Computed values

Compound, Space group, System, Theory, Remark, Result, experimental value
Ba3MgZn2O6, P3112, -, r2SCAN, -, elastic shear modulus 39 GPa; Young's modulus (Y) 102 GPa, -
chalcopyrite silver thiogallate(110) surface, -, -, r2SCAN+rVV10, -, surface energy γ 0.59 J m⁻², -
Ag24PdS7Br8, P-1, (1-11) surface, r2SCAN, -, surface energy γ 0.14 J m⁻², -
B4C2LaPa(0001) surface, No. 166, -, r2SCAN, -, WF 2.58 eV, -
molybdenum(VI) oxide, No. 19, -, HSE06, -, calculated direct gap Eg^dir 3.12 eV, "MoO3 (orthorhombic alpha-MoO3, Pnma): smallest direct gap = 3.2 eV (nanostructure, diffuse reflectance spectroscopy)"
GeSeS, I41/acd, -, r2SCAN+rVV10, -, ΔHf -0.35 eV per atom, -
LiAsO3, C2/c, -, HSEsol, -, volume per atom 11.4 Å³/atom, volume = 11.80 Å³/atom (diffraction)
CaMnNiO4, No. 26, -, "r2SCAN+U, Reuss's bound at 300 K", -, r2SCAN+U Reuss bulk modulus BR at room temperature 168.0 GPa, -
Hf3LiScSe4Te4, No. 156, -, r2SCAN+rVV10, -, net magnetic moment μ 0.00 μ_B/atom, -
MgMo2Si2(221) surface, No. 127, -, r2SCAN, -, surface energy γ 2.20 J m⁻², -
Mg2OTe, P4/nmm, -, "the study of doping limits (r2SCAN, against HSE06's band edges)", -, VBM-referenced Fermi energy at the hole-doping limit 0.06 eV; n-type doping limit below the CBM 0.21 eV, -
ordered KHg0.5Cd0.5F3, No. 14, -, DD-RSH-CAM with spin-orbit coupling, -, calculated DD-RSH-CAM minimum direct gap minus fundamental gap 0.00 eV, -
Tl7Sc9O24, R-3, -, r2SCAN, -, volume per atom 13.2 Å³/atom, -
BaThSc2PtGeN, P4/nmm, -, r2SCAN, -, "E_surf for the lowest-energy termination of the most easily formed face 0.23 J m⁻²; Φ (lowest-energy face, lowest-energy termination) 1.70 eV", -
Ba2LuNbO6, Fm-3m, -, G0W0 from r2SCAN (with r2SCAN's spin-orbit coupling added), -, "calculated direct bandgap Eg,dir (G0W0 with SOC) 4.74 eV; calculated ΔEg (direct minus fundamental, SOC-corrected G0W0) 0.02 eV", -
Pt3Te8, No. 148, -, RPBE, relaxed again to a volume 8% larger than its try's, RPBE ΔE_ads(*H) 0.02 eV, -
BaCuSe3Y, No. 63, -, r2SCAN, -, "dE_g/dT near 300 K (fixed lattice, r2SCAN phonons) -0.262 meV/K", -
BNbW2(001) surface, No. 59, -, r2SCAN, -, surface energy γ 3.46 J m⁻², -
AuBa6Bi5Cl30, No. 2, -, HSEsol, -, calculated bandgap energy 2.07 eV, -
CrSi6Ti2, No. 21, -, r2SCAN, -, volume per atom 13.2 Å³/atom, -
Hf3Se8Zn2, No. 212, -, "a learned potential, on a structure that the potential relaxed and DFT didn't", -, "MLIP-relaxed volume (no DFT relaxation) 24.53 Å³/atom; MLFF formation energy E_form of the MLFF-optimised structure without DFT re-optimisation -1.239 eV per atom; ΔE_MLIP vs. competing phases (MLIP-relaxed, not DFT-relaxed) 115 meV atom⁻¹", -
rock-salt hafnium monocarbide, No. 225, -, PBEsol, -, bulk modulus B0 249 GPa, bulk modulus = 241 GPa (298 K)
TlBa2AgTe3, Cmce, -, r2SCAN+rVV10, -, volume per atom 37.4 Å³/atom, -
AgO6Sb2, No. 12, -, HSE06, -, calculated direct gap Eg^dir 1.96 eV, -
P3SV4, No. 194, -, r2SCAN, -, ΔHf -0.97 eV per atom, -
normal spinel magnesium orthostannate, -, "gap: HSE06, wavelength: 589, thickness: 500", "r2SCAN with independent particles and HSE06's gap, where absorption reaches 1 per μm", -, photon energy at α = 1 × 10⁴ cm⁻¹ 3.84 eV, -
AuGe3HfTeZr, No. 129, nonmagnetic calculation, r2SCAN+rVV10, -, ΔHf -0.59 eV per atom, -
Cu3O12Ta4, No. 12, -, r2SCAN, -, net magnetic moment μ 0.00 μ_B/atom, -
Nd2Ge3O9, P-1, -, a search for surface states (r2SCAN), may differ on a face or cut of like energy; 4f levels left out, calculated energy range of the band gap covered by surface states 0.43 eV; calculated energy by which filled surface states extend into the bandgap 0.43 eV; calculated extension of empty surface states into the gap from the conduction band edge 0.00 eV, -
Ba2Sr4Al3Sb3O18, P-3m1, -, r2SCAN, -, ΔHf -2.73 eV per atom, -
PtTe(0001) surface, No. 164, -, r2SCAN+D4, -, WF 4.44 eV, -
Heusler Co2TiAl, Fm-3m, -, r2SCAN, -, mean formation energy of a set of vacancies 1.99 eV, -